{"compound": "CoGa₂TiO₆", "space_group": "No. 146", "method": "r2SCAN+U", "cell volume per atom [Å^3/atom]": 10}
{"compound": "Y₂MgAl₃", "space_group": "No. 194", "method": "r2SCAN", "cell volume per atom [Å^3/atom]": 21}
{"compound": "C₂₈H₃₄N₈O₄Se₂", "space_group": "No. 2", "method": "r2SCAN+rVV10", "cell volume per atom [Å^3/atom]": 9}
{"compound": "RbPbIF₂", "space_group": "No. 63", "method": "r2SCAN", "cell volume per atom [Å^3/atom]": 27}
{"compound": "Na₂CeNpTe₄", "space_group": "No. 10", "method": "r2SCAN+rVV10", "cell volume per atom [Å^3/atom]": 33}
{"compound": "Rb₅UO₅", "space_group": "No. 12", "method": "r2SCAN+U", "cell volume per atom [Å^3/atom]": 28}
{"compound": "Zr2Si", "space_group": "P-62m", "experiment": "Zr2Si (I4/mcm): volume = 19.29 Å³/atom (diffraction)", "method": "r2SCAN", "cell volume per atom [Å^3/atom]": 20}
{"compound": "RbTiI3", "space_group": "P1", "experiment": "RbTiI3 (P63cm): volume = 38.58 Å³/atom (diffraction)", "method": "r2SCAN+U+rVV10", "cell volume per atom [Å^3/atom]": 39}